Crystal  Symmetry  Case  experimental value  Method  Remark  Result
SnS2  -  2D sheet  -  PBE+D3(BJ)  -  conduction band minimum below the vacuum level 5.17 eV
AuAgCs2O2  C2/m  1 + 1 superlattice  -  PBEsol  -  electron effective mass m* 1.15 m₀
CuI  -  2D sheet, two layers, turned 180°, I over I  -  HSE03  -  calculated smallest direct gap 2.876 eV
ordered Mo3Si0.5Ge0.5  F4132  2 + 2 superlattice  -  PET-OMat-S (machine-learned potential)  -  V/N 15.0 Å³ per atom
ordered In0.75Al0.25As0.5P0.5  Amm2  1 + 1 superlattice  -  PBE  -  average distance between As and its 4 nearest neighbours 2.610 Å
Ir4RuTiW2  Pmm2  1 + 1 superlattice  -  rSCAN  -  electronic density of states near the Fermi level (within about 0.4 eV) 0.637 states/eV per atom
MgCdSi2As2P2  C2  1 + 1 superlattice  -  r2SCAN  -  electron effective mass m* 0.42 m₀
ordered Mo0.5W0.5AlN2  P3m1  2 + 2 superlattice  -  SevenNet-l3i5 (machine-learned potential)  -  V/N 11.5 Å³ per atom
orthorhombic SiS2  -  -  formation enthalpy = -250 kJ/mol, or -0.88 eV/atom (298 K, thermochemical tables)  LDA  -  formation enthalpy -0.75 eV atom⁻¹
ThGeTe  I4/mmm  -  -  PBEsol  -  formation enthalpy -1.03 eV atom⁻¹
Ni3SeS  R3  1 + 1 superlattice  -  LDA  -  formation enthalpy -0.44 eV atom⁻¹
InS  -  2D sheet  -  PBEsol+D3  -  conduction band minimum below the vacuum level 4.78 eV
TaLi2SbS6  R3  2 + 2 superlattice  -  PBE0@PBE  -  calculated band gap 1.34 eV
HfSTe  P3m1  -  -  revPBE  -  electronic density of states near the Fermi level (within about 0.4 eV) 0.215 states/eV per atom
TaNbC2  P-6m2  -  -  LDA  doubtful: it includes the strain energy of another functional's geometry  formation enthalpy -0.42 eV atom⁻¹
BaSrO4  P4/mmm  1 + 1 superlattice  -  rSCAN  -  electron effective mass m* 0.57 m₀
BeSiCS  -  2D sheet, two layers, parallel, S over S  -  PBE+D3(BJ)  -  lattice parameter a 3.207 Å; average nearest-neighbor distance ⟨d_NN⟩ 1.890 Å; thickness d from the bottommost to the topmost atom 9.204 Å; centre-to-centre interlayer spacing 6.059 Å
Pt  Fm-3m  -  volume = 15.08 Å³/atom (diffraction)  PBE  -  V/N 15.6 Å³ per atom
rock-salt ZnS  Fm-3m  -  ZnS (sphalerite, F-43m): band gap = 3.6 eV  PBEsol  -  calculated band gap 0.00 eV
PtCoGeSi  P4mm  -  -  PBEsol  doubtful  electronic density of states near the Fermi level (within about 0.4 eV) 0.529 states/eV per atom
Ta6SnSb  Pm-3  1 + 1 superlattice  -  PET-OMAD-S (machine-learned potential)  -  V/N 18.0 Å³ per atom
MgCaSi  Pnma  -  a = 7.482, b = 4.432, c = 8.313 Å (on the paper's own axes)  PBE  -  lattice parameter a 7.466 Å; lattice parameter b 4.443 Å; lattice constant c 8.297 Å; ρ_calc 2.232 g/cm³; average nearest-neighbor distance ⟨d_NN⟩ 2.861 Å; average distance between Mg and its 4 nearest neighbours 2.785 Å
AlGaNAs  P3m1  -  -  PBE  doubtful: it includes the strain energy of another functional's geometry  formation enthalpy -0.25 eV atom⁻¹
BiYO2Cl2  P21/m  4 + 4 superlattice  -  LDA  -  ρ_calc 6.555 g/cm³; average nearest-neighbor distance ⟨d_NN⟩ 2.470 Å; lattice parameter a 6.976 Å; lattice parameter b 3.799 Å; lattice constant c 15.33 Å; conventional-cell β 90.24 degrees